Computed values

Compound, Symmetry, Method, Remark, Result, expt.
Zr4W, "I4/m, tetragonal", PET-OMat-S (machine-learned potential), -, elastic constant C44 19.66 GPa; Poisson's ratio (Hill average) 0.375; longitudinal speed of sound in a polycrystal 3.767 km/s; transverse speed of sound in a polycrystal 1.685 km/s; elastic Debye temperature 203.0 K, -
CoNiZn2, "P4/mmm, tetragonal", PET-OMat-S (machine-learned potential), -, elastic constant C44 118.7 GPa; Poisson's ratio (Hill average) 0.320; longitudinal speed of sound in a polycrystal 5.221 km/s; transverse speed of sound in a polycrystal 2.688 km/s; elastic Debye temperature 392.2 K, -
LiMgIrSn, "F-43m, cubic", DFT (LDA), -, elastic constant C44 84.93 GPa; Poisson's ratio (Hill average) 0.310; longitudinal speed of sound in a polycrystal 4.544 km/s; transverse speed of sound in a polycrystal 2.384 km/s; elastic Debye temperature 318.1 K, -
Li2AcBSe4, "I-42m, tetragonal", PET-OMat-S+D3(BJ) (machine-learned potential), -, elastic constant C44 26.11 GPa; highest zone-centre vibration of the computed cell 578.7 cm⁻¹; Poisson's ratio (Hill average) 0.297; longitudinal speed of sound in a polycrystal 4.161 km/s; transverse speed of sound in a polycrystal 2.238 km/s; elastic Debye temperature 270.8 K, -
Mg3Hg3S4Se2, "P3m1, trigonal", DFT-PBEsol, -, elastic constant C44 13.56 GPa; Poisson's ratio (Hill average) 0.374; longitudinal speed of sound in a polycrystal 3.746 km/s; transverse speed of sound in a polycrystal 1.682 km/s; elastic Debye temperature 193.0 K, -
NaYIn2Cl6, "R3, rhombohedral", SevenNet-0 (machine-learned potential), -, elastic constant C44 7.50 GPa; Poisson's ratio (Hill average) 0.345; longitudinal speed of sound in a polycrystal 2.885 km/s; transverse speed of sound in a polycrystal 1.403 km/s; elastic Debye temperature 150.4 K, -
LaH2I, "P-3m1, trigonal", PET-MAD-S 1.6+D3(BJ) (machine-learned potential), -, elastic constant C44 8.29 GPa; Poisson's ratio (Hill average) 0.242, -
MgZrIrCu, "F-43m, cubic", DFT-PBEsol, -, elastic constant C44 72.85 GPa; Poisson's ratio (Hill average) 0.357; longitudinal speed of sound in a polycrystal 4.683 km/s; transverse speed of sound in a polycrystal 2.207 km/s; elastic Debye temperature 293.3 K, -
Hg6S2SeTe3, "P3m1, trigonal", PET-OMat-S (machine-learned potential), -, elastic constant C44 11.29 GPa; Poisson's ratio (Hill average) 0.344; longitudinal speed of sound in a polycrystal 2.747 km/s; transverse speed of sound in a polycrystal 1.339 km/s; elastic Debye temperature 140.3 K, -
In4AlN2Sb3, "R3m, rhombohedral", SevenNet-l3i5 (machine-learned potential), -, elastic constant C44 13.08 GPa; Poisson's ratio (Hill average) 0.395; longitudinal speed of sound in a polycrystal 3.340 km/s; transverse speed of sound in a polycrystal 1.392 km/s; elastic Debye temperature 158.5 K, -
LiAuH2, "R-3m, rhombohedral", MACE-MPA-0 (machine-learned potential), -, elastic constant C44 20.38 GPa; Poisson's ratio (Hill average) 0.248; longitudinal speed of sound in a polycrystal 2.607 km/s; transverse speed of sound in a polycrystal 1.509 km/s; elastic Debye temperature 222.9 K, -
Y2SnC, R-3m, PET-OMat-S (machine-learned potential), -, elastic constant C44 38.08 GPa; Poisson's ratio (Hill average) 0.244; longitudinal speed of sound in a polycrystal 4.846 km/s; transverse speed of sound in a polycrystal 2.819 km/s; elastic Debye temperature 329.4 K, -
LaCoCu2, "R3m, rhombohedral", PET-OMat-S (machine-learned potential), -, elastic constant C44 11.82 GPa; Poisson's ratio (Hill average) 0.350, -
TaNb3W2C3, "P3m1, trigonal", PET-MAD-S 1.6 (machine-learned potential), -, elastic constant C44 71.21 GPa; Poisson's ratio (Hill average) 0.330; longitudinal speed of sound in a polycrystal 5.702 km/s; transverse speed of sound in a polycrystal 2.874 km/s; elastic Debye temperature 403.3 K, -
LiSc2BiO6, "R3, rhombohedral", DFT-PBEsol, -, elastic constant C44 53.79 GPa; Poisson's ratio (Hill average) 0.285; longitudinal speed of sound in a polycrystal 5.810 km/s; transverse speed of sound in a polycrystal 3.185 km/s; elastic Debye temperature 461.4 K, -
VCuAl, I4mm, PET-OMAD-S (machine-learned potential), -, elastic constant C44 128.2 GPa; Poisson's ratio (Hill average) 0.293; longitudinal speed of sound in a polycrystal 6.371 km/s; transverse speed of sound in a polycrystal 3.449 km/s; elastic Debye temperature 488.5 K, -
MgCdO2, R-3m, PET-OMAD-S (machine-learned potential), -, elastic constant C44 57.35 GPa; Poisson's ratio (Hill average) 0.288; longitudinal speed of sound in a polycrystal 6.174 km/s; transverse speed of sound in a polycrystal 3.368 km/s; elastic Debye temperature 500.4 K, -
lithium gallium sulfide, "I-42d, tetragonal", PET-MAD-S 1.6+D3(BJ) (machine-learned potential), -, elastic constant C44 36.40 GPa; highest zone-centre vibration of the computed cell 396.2 cm⁻¹; Poisson's ratio (Hill average) 0.289; longitudinal speed of sound in a polycrystal 5.200 km/s; transverse speed of sound in a polycrystal 2.834 km/s; elastic Debye temperature 349.1 K, -
Pb2HfSnO6, R3, MACE-MPA-0 (machine-learned potential), doubtful: it relaxed to a cell whose proportions differ from the given one's by over 8%, elastic constant C44 1.88 GPa; Poisson's ratio (Hill average) 0.319; longitudinal speed of sound in a polycrystal 2.660 km/s; transverse speed of sound in a polycrystal 1.370 km/s; elastic Debye temperature 170.1 K, -
Ba2Ga3Si, "P-6m2, hexagonal", PET-OMAD-S (machine-learned potential), -, elastic constant C44 28.94 GPa; Poisson's ratio (Hill average) 0.227; longitudinal speed of sound in a polycrystal 3.845 km/s; transverse speed of sound in a polycrystal 2.285 km/s; elastic Debye temperature 251.7 K, -
VNb4, "R-3m, rhombohedral", PET-OMAD-S (machine-learned potential), -, elastic constant C44 29.03 GPa; Poisson's ratio (Hill average) 0.443; longitudinal speed of sound in a polycrystal 4.514 km/s; transverse speed of sound in a polycrystal 1.448 km/s; elastic Debye temperature 192.1 K, "V0.2Nb0.8 (alloy, Im-3m): Debye temperature 275 K (calorimetric, low-temperature specific heat)"
SrAl2Ge2O8, "P-3, trigonal", rigid-ion Morse (force field), -, elastic constant C44 30.63 GPa; Poisson's ratio (Hill average) 0.299; longitudinal speed of sound in a polycrystal 5.918 km/s; transverse speed of sound in a polycrystal 3.171 km/s; elastic Debye temperature 433.5 K, -
Lu4Al3N7, "R3m, rhombohedral", PET-OMat-S (machine-learned potential), -, elastic constant C44 124.5 GPa; Poisson's ratio (Hill average) 0.250; longitudinal speed of sound in a polycrystal 6.160 km/s; transverse speed of sound in a polycrystal 3.557 km/s; elastic Debye temperature 523.9 K, -
Y2CdCu3, "P4mm, tetragonal", PET-OMat-S (machine-learned potential), -, elastic constant C44 25.64 GPa; Poisson's ratio (Hill average) 0.345; longitudinal speed of sound in a polycrystal 3.893 km/s; transverse speed of sound in a polycrystal 1.895 km/s; elastic Debye temperature 235.9 K, -
InGa6P7, "R3m, rhombohedral", PET-OMAD-S (machine-learned potential), -, elastic constant C44 35.82 GPa; Poisson's ratio (Hill average) 0.268; Vickers hardness (empirical estimate) 6.287 GPa; longitudinal speed of sound in a polycrystal 5.546 km/s; transverse speed of sound in a polycrystal 3.123 km/s; elastic Debye temperature 375.9 K, -
Al2NP, "P3m1, trigonal", PET-OMat-S (machine-learned potential), -, elastic constant C44 54.54 GPa; Poisson's ratio (Hill average) 0.275; Vickers hardness (empirical estimate) 9.033 GPa; longitudinal speed of sound in a polycrystal 8.454 km/s; transverse speed of sound in a polycrystal 4.712 km/s; elastic Debye temperature 630.0 K, -
MoPb2, "I4/mcm, tetragonal", PET-OMat-S (machine-learned potential), -, elastic constant C44 34.71 GPa; highest zone-centre vibration of the computed cell 172.8 cm⁻¹; Poisson's ratio (Hill average) 0.289; longitudinal speed of sound in a polycrystal 3.530 km/s; transverse speed of sound in a polycrystal 1.923 km/s; elastic Debye temperature 223.6 K, -
AgCuCdSiSe4, "I-4, tetragonal", SevenNet-0 (machine-learned potential), -, elastic constant C44 17.96 GPa; Poisson's ratio (Hill average) 0.381; longitudinal speed of sound in a polycrystal 3.678 km/s; transverse speed of sound in a polycrystal 1.615 km/s; elastic Debye temperature 186.2 K, -
TiIrCdAl, "F-43m, cubic", DFT-PBEsol, -, elastic constant C44 83.01 GPa; Poisson's ratio (Hill average) 0.406, -
YAlGa, "P-6m2, hexagonal", PET-OMat-S (machine-learned potential), -, elastic constant C44 70.55 GPa; Poisson's ratio (Hill average) 0.237; longitudinal speed of sound in a polycrystal 5.026 km/s; transverse speed of sound in a polycrystal 2.949 km/s; elastic Debye temperature 354.1 K, -
ZrTi2CuN, "P4/mmm, tetragonal", PET-OMAD-S (machine-learned potential), -, elastic constant C44 57.64 GPa; Poisson's ratio (Hill average) 0.293; longitudinal speed of sound in a polycrystal 6.500 km/s; transverse speed of sound in a polycrystal 3.519 km/s; elastic Debye temperature 481.9 K, -
In2Al5Sb4As3, "R3m, rhombohedral", MACE-MPA-0 (machine-learned potential), -, elastic constant C44 20.82 GPa; Poisson's ratio (Hill average) 0.304; Vickers hardness (empirical estimate) 3.583 GPa; longitudinal speed of sound in a polycrystal 4.354 km/s; transverse speed of sound in a polycrystal 2.310 km/s; elastic Debye temperature 251.0 K, -